Simulation summary

Mo2Se3Te (P3m1) by HSE06@PBE => calculated E_gap 0.8 eV [observed: Mo2Se3Te (alloy, P63/mmc): optical gap = 1.42 eV (1 layer, photoluminescence peak)]